Benchmark for TmFe4Cu3O12 (Im-3)

Lattice constant a. Measurements give 7.309 Å (300 K, diffraction). Calculations give 7.078 Å with PBEsol.